Simulation summary

With PBE, we obtain for TaNbP2 (Imm2) (-3% biaxial strain in the (010) plane) (remark: without LO-TO splitting) a highest-frequency Γ mode without LO–TO splitting of 410 cm^-1. Calculations on orthorhombic CaRuO<sub>3</sub> (Cmcm) with SevenNet-0 (machine-learned potential) (remark: without LO-TO splitting) yield a highest-frequency Γ mode without LO–TO splitting of 527 cm^-1. With SevenNet-l3i5 (machine-learned potential), we obtain for PtNi3SnSi (P3m1) (remark: without LO-TO splitting) a highest-frequency Γ mode without LO–TO splitting of 374 cm^-1. With LDA, we obtain for trigonal Hg<sub>3</sub>SeTe<sub>2</sub> (P3m1) (remark: without LO-TO splitting) a highest-frequency Γ mode without LO–TO splitting of 167 cm^-1. Calculations on 8H-ZnS (uniaxial strain ∥ [0001]: +1.5%) with r2SCAN (remark: without LO-TO splitting) yield a highest-frequency Γ mode without LO–TO splitting of 337 cm^-1. Experimentally, unstrained ZnS (F-43m) has a highest zone-centre phonon of 277 cm⁻¹ (Raman scattering at room temperature). With PBE, we obtain for NaLiClBr (R3m) (-2.25% uniaxial strain along [0001]) (remark: without LO-TO splitting) a highest-frequency Γ mode without LO–TO splitting of 288 cm^-1. Calculations on a two-dimensional crystal of WSeTe (ε<sub>biax</sub> = +1.2% in plane) with r2SCAN (remark: without LO-TO splitting) yield a highest-frequency Γ mode without LO–TO splitting of 278 cm^-1. Calculations on tetragonal Sr<sub>4</sub>MgCr<sub>3</sub>O<sub>10</sub> (I-4m2) with CHGNet 0.3.0 (machine-learned potential) (remark: without LO-TO splitting) yield a highest-frequency Γ mode without LO–TO splitting of 563 cm^-1. With PBE+D3(BJ), we obtain for Ge2CO2 (I-4m2) (-1% biaxial strain in the (001) plane) (remark: without LO-TO splitting) a highest-frequency Γ mode without LO–TO splitting of 790 cm^-1. With Stillinger-Weber (force field), we obtain for a two-dimensional crystal of MoTe<sub>2</sub> (uniaxially strained by +4.8% along a shortest lattice vector) (remark: without LO-TO splitting) a highest-frequency Γ mode without LO–TO splitting of 332 cm^-1. Calculations on hexagonal Mg<sub>2</sub>LaTe<sub>3</sub>F (P-6m2) with PET-MAD-S 1.6 (machine-learned potential) (remark: without LO-TO splitting) yield a highest-frequency Γ mode without LO–TO splitting of 279 cm^-1. With optB88-vdW, we obtain for chalcopyrite CdGeAs<sub>2</sub> (remark: without LO-TO splitting) a highest-frequency Γ mode without LO–TO splitting of 240 cm^-1. Experiment gives CdGeAs2 (I-42d) a highest zone-centre phonon of 274 cm⁻¹ (at room temperature, by Raman scattering, on a slice of an ingot). Calculations on cubic perovskite BaZrO<sub>3</sub> (uniaxial strain ∥ [111]: +1.2%) with revPBE (remark: without LO-TO splitting) yield a highest-frequency Γ mode without LO–TO splitting of 470 cm^-1. When unstrained BaZrO3 (cubic perovskite, Pm-3m) is measured, the highest zone-centre phonon is 516 cm⁻¹ (single crystal, infrared reflectivity with Kramers-Kronig analysis). Calculations on tetragonal ZrO<sub>2</sub> (under biaxial strain of -2% in the (001) plane) with PBE (remark: without LO-TO splitting) yield a highest-frequency Γ mode without LO–TO splitting of 663 cm^-1. When unstrained ZrO2 (tetragonal, P42/nmc) is measured, the highest zone-centre phonon is 648 cm⁻¹ (powder, Raman spectroscopy). Calculations on CaZnO2 (P-4m2) with optB88-vdW (remark: without LO-TO splitting) yield a highest-frequency Γ mode without LO–TO splitting of 477 cm^-1. Calculations on Sc2O2S (I4/mmm) with PBE (remark: without LO-TO splitting) yield a highest-frequency Γ mode without LO–TO splitting of 611 cm^-1. With PBEsol, we obtain for rhombohedral ordered AlP<sub>0.5</sub>As<sub>0.5</sub> (R3m) (under biaxial strain of +1.5% in the (11-20) plane) (remark: without LO-TO splitting) a highest-frequency Γ mode without LO–TO splitting of 404 cm^-1. Calculations on ZnSnO3 (R32) with MACE-MPA-0 (machine-learned potential) (remark: without LO-TO splitting) yield a highest-frequency Γ mode without LO–TO splitting of 630 cm^-1. With PET-MAD-S 1.6 (machine-learned potential), we obtain for trigonal HgZnSSe (P3m1) (remark: without LO-TO splitting) a highest-frequency Γ mode without LO–TO splitting of 306 cm^-1. With PBEsol, we obtain for tetragonal Ba<sub>3</sub>In<sub>2</sub>O<sub>5</sub>F<sub>2</sub> (I4/mmm) (remark: without LO-TO splitting) a highest-frequency Γ mode without LO–TO splitting of 674 cm^-1. With PBEsol, we obtain for SrTiO3 (Amm2) (at 4.5 GPa) (remark: without LO-TO splitting) a highest-frequency Γ mode without LO–TO splitting of 561 cm^-1. In the lab, SrTiO3 (cubic perovskite, Pm-3m) at ambient pressure shows a highest zone-centre phonon of 546.1 cm⁻¹ (single crystal, 300 K, FTIR reflectivity). With vdW-DF-cx, we obtain for hexagonal InS (P6<sub>3</sub>/mmc) (remark: without LO-TO splitting) a highest-frequency Γ mode without LO–TO splitting of 294 cm^-1. Measurements on InS (Pnnm) find a highest zone-centre phonon of 317.6 cm⁻¹ (single crystal, 300 K, Raman scattering). Calculations on hexagonal WN (P6<sub>3</sub>mc) with r2SCAN (remark: without LO-TO splitting) yield a highest-frequency Γ mode without LO–TO splitting of 714 cm^-1. With PBEsol, we obtain for TiHfCN (P4/mmm) (remark: without LO-TO splitting) a highest-frequency Γ mode without LO–TO splitting of 621 cm^-1.